Benchmark for FeCu2Al7 (P4/mnc)

Volume: calculated: r²SCAN 14.38 Å³/atom | measured: 14.92 Å³/atom (diffraction)
Density: calculated: r²SCAN 4.29 g/cm³ | measured: 4.3 g/cm³ (tetragonal, β(FeCu))